AlB₂GaN₄ [P4̄2m] by GGA-PBEsol (remark: without LO-TO splitting) => maximum zone-center phonon frequency (no LO-TO splitting) 939 cm⁻¹
In₂SSe [R3m], uniaxial strain ∥ [0001]: -1.5% by PBE+D3(BJ) (remark: without LO-TO splitting) => maximum zone-center phonon frequency (no LO-TO splitting) 260 cm⁻¹
Hf3Sn [Fm-3m] by GGA-PBE (remark: without LO-TO splitting) => maximum zone-center phonon frequency (no LO-TO splitting) 151 cm⁻¹
InSSbTe₂, isolated sheet by SevenNet-l3i5+D3(BJ) (machine-learned potential) (remark: without LO-TO splitting) => maximum zone-center phonon frequency (no LO-TO splitting) 250 cm⁻¹
MgO₂Zn [P6̄m2], uniaxial strain ∥ [0001]: +1.6% by PET-OMAD-S (machine-learned potential) (remark: without LO-TO splitting) => maximum zone-center phonon frequency (no LO-TO splitting) 518 cm⁻¹
AlNaSi [P4/nmm], +1% (110) biaxial strain, out-of-plane dimension fixed by GGA-PBE (remark: without LO-TO splitting) => maximum zone-center phonon frequency (no LO-TO splitting) 388 cm⁻¹
GeSi₇ [R3m], constrained to the SnSi₇ lattice by GGA-PBEsol (remark: without LO-TO splitting) => maximum zone-center phonon frequency (no LO-TO splitting) 472 cm⁻¹
N₂TaV [P6̄m2] by PET-OMat-S (machine-learned potential) (remark: without LO-TO splitting) => maximum zone-center phonon frequency (no LO-TO splitting) 627 cm⁻¹
hcp yttrium [P6₃/mmc], -1.2% biaxial strain parallel to (0001) by GGA-PBE (remark: without LO-TO splitting) => maximum zone-center phonon frequency (no LO-TO splitting) 144 cm⁻¹
CdHgS₂ [P4̄m2], +2% [110] uniaxial strain, lateral dimensions fixed by MACE-MPA-0 (machine-learned potential) (remark: without LO-TO splitting) => maximum zone-center phonon frequency (no LO-TO splitting) 247 cm⁻¹
rock-salt lead selenide, -1% biaxial strain parallel to (001) by r²SCAN (remark: without LO-TO splitting) => maximum zone-center phonon frequency (no LO-TO splitting) 47 cm⁻¹ [experimental value: unstrained PbSe (Fm-3m): zone-centre TO phonon = 5.4 meV (far-infrared reflection)]
WZ indium arsenide, constrained to the InP lattice by GGA-PBE (remark: without LO-TO splitting) => maximum zone-center phonon frequency (no LO-TO splitting) 233 cm⁻¹ [experimental value: InAs (P63mc): highest zone-centre phonon = 217.2 cm⁻¹ (nanostructure, 78 K, Raman scattering)]
Ga4PAs3 [Amm2], +1.5% biaxial strain in the (001) plane by GFN1-xTB (tight binding) (remark: without LO-TO splitting) => maximum zone-center phonon frequency (no LO-TO splitting) 285 cm⁻¹
BiLi₆Sb [R3̄m], +1% (0001) biaxial strain, out-of-plane dimension fixed by GGA-PBEsol (remark: without LO-TO splitting) => maximum zone-center phonon frequency (no LO-TO splitting) 410 cm⁻¹
As₂CaCd₂ [P3̄m1], -1% biaxial strain parallel to (0001) by SevenNet-0 (machine-learned potential) (remark: without LO-TO splitting) => maximum zone-center phonon frequency (no LO-TO splitting) 162 cm⁻¹
In₅NaS₈ [F4̄3m] by PET-MAD-S 1.6 (machine-learned potential) (remark: without LO-TO splitting) => maximum zone-center phonon frequency (no LO-TO splitting) 362 cm⁻¹
SiGe [P3m1], at 3 GPa by Tersoff (force field) (remark: without LO-TO splitting) => maximum zone-center phonon frequency (no LO-TO splitting) 528 cm⁻¹ [experimental value: Si0.5Ge0.5 (diamond-type random alloy, Fd-3m): highest zone-centre phonon = 490 cm⁻¹ (film, 300 K, Raman scattering)]
wurtzite MgS [P63mc] by GGA-PBEsol (remark: without LO-TO splitting) => maximum zone-center phonon frequency (no LO-TO splitting) 337 cm⁻¹ [experimental value: MgS (Fm-3m): highest zone-centre phonon = 240 cm⁻¹ (infrared spectroscopy)]
2H-tungsten ditelluride [P6₃/mmc] by DFT-LDA (remark: without LO-TO splitting) => maximum zone-center phonon frequency (no LO-TO splitting) 246 cm⁻¹
AsClGa₂ [Pmn2₁] by GGA-PBEsol (remark: without LO-TO splitting) => maximum zone-center phonon frequency (no LO-TO splitting) 291 cm⁻¹
Fe3PdNi2 [C2/m] by EAM (force field) (remark: without LO-TO splitting) => maximum zone-center phonon frequency (no LO-TO splitting) 274 cm⁻¹
BrCl₂K₃ [P3̄m1], -1% biaxial strain parallel to (0001) by CHGNet 0.3.0 (machine-learned potential) (remark: without LO-TO splitting) => maximum zone-center phonon frequency (no LO-TO splitting) 112 cm⁻¹
palladium monosilicide (PdSi) [F4̄3m], 12 GPa by GGA-PBEsol (remark: without LO-TO splitting) => maximum zone-center phonon frequency (no LO-TO splitting) 396 cm⁻¹
chalcopyrite BeGeP₂ by GGA-PBEsol (remark: without LO-TO splitting) => maximum zone-center phonon frequency (no LO-TO splitting) 617 cm⁻¹